Simulation summary

When CS2 [Cmce] (at 4 GPa) is calculated with r²SCAN+rVV10, the calculated band gap is 2.1 eV. When PtIr$_3$Ge$_2$ [No. 187] is calculated with LAK, the calculated band gap is 0.0 eV. Experiment gives InS (orthorhombic, Pnnm) at ambient pressure a band gap of 2.11 eV (single crystal, 10 K, optical absorption). When indium(II) sulfide [No. 139] (under an applied pressure of 0.5 GPa) is calculated with HSE06, the calculated band gap is 0.7 eV. When magnesium hexafluorogermanate [No. 163] is calculated with AM05, the calculated band gap is 5.9 eV.